Calculated properties

formula, symmetry, system, experiment, theory, remark, theoretical E_gap [eV]
GaZn3Au4Ba2, "P-4m2, #115", +1.5% equibiaxial strain in (001), -, mBEEF, -, 0.00
delafossite copper scandium oxide, "R-3m, #166", -, "optical gap = 3.88 eV (3-layer polytype, powder, UV-vis absorption spectra)", GW (G0W0 from PBE), -, 3.46
Li2SrS2, "I4_1/amd, #141", -, -, evGW@r2SCAN, -, 5.18
ZnCuYGe2, "I4mm, #107", -, -, DFT-PBEsol, -, 0.00
sodium octafluorotantalate, "C2/c, #15", pressure: 4 GPa, -, HSE03, -, 6.89
Ba5As2OTe, P4/mmm, -, -, DFT-HSE06, -, 1.13
CuAlF4, P-43m, at 2 GPa, -, mBJ, -, 1.78
delafossite CoPtO2, -, "[1-100] axis strained by -3%, remaining dimensions unchanged", "unstrained CoPtO2 (delafossite 3R, R-3m): band gap = 0 eV (metallic, no gap)", DFT-HSE06, -, 0.00
Al5InN6, "P3m1, #156", -3% equibiaxial strain in (0001), -, HSE06@PBE, -, 2.31
In4Al2N3As3, P3m1, -, -, WC, -, 0.00
Co2Ti5, "C2/c, #15", uniaxially strained by +1% along [010], -, HSE12s, -, 0.00
BaGeF, "R-3m, #166", -, -, DFT-r2SCAN, -, 0.00
B6NP4As, P3m1, at 5 GPa, -, r2SCAN0, -, 1.94
RhNaS2, "P-3m1, #164", -, -, LC-ωPBE, -, 7.10
PbSiC2, Pmm2, at 1.5 GPa, -, rev-vdW-DF2, -, 0.00
ZnNi6Mn, "P-6m2, #187", uniaxially strained by -2.4% along [1-100], -, DFT-PBEsol, -, 0.00
B2ClBr5, "Pm, #6", -, -, DSH, -, 7.28
Ir3MnLa2P4, "P-4m2, #115", -, -, DFT-HSE06, -, 0.00
Sn2InAu8, "C2/m, #12", -2.25% equibiaxial strain in (001), -, DFT (LDA), -, 0.00
CdMgCa2Sr2P4, "Cm, #8", uniaxially strained by +1% along [100], -, DFT-HSE06, -, 1.83
Sn2PbBaO6, "Pmm2, #25", -4.5% equibiaxial strain in (010), -, HSE06@PBE, -, 3.16
ZnGa2Po4, C2, -, -, PBEsol+D3, doubtful: the gap is so narrow that the bands may be crossed or inverted, 0.10
Al4PbBaO8, "Pm, #6", -, -, DD-PBE0, -, 6.76
C2H4N2S2, "P2_1/c, #14", -, -, evGW0@r2SCAN, -, 4.50
strontium carbide, "P-1, #2", starting from P-1 structure 1, -, DFT-HSE06, -, 3.06
Cu3Mo, "Pmmn, #59", -, -, DFT-r2SCAN, -, 0.00
Rh3Ta, "P6_3/mmc, #194", -, -, DFT-PBEsol, -, 0.00
YCd2SrTe4, "Imma, #74", "Imma-type order, 46% pairs of dissimilar atoms", -, DFT-HSE06, -, 0.00
Y2SnC, P63/mmc, -3.6% uniaxial strain along [11-20], -, LDA (VWN), -, 0.00
NbMo2S4, C2/m, -, -, DFT-HSE06, -, 0.00
MnRb2F5, "P4/mmm, #123", with the lattice vectors of Cs2MnF5, -, DFT-HSE06, -, 3.21
aluminum monosulfide, "P-3m1, #164", -, -, HSE06+D3, -, 2.37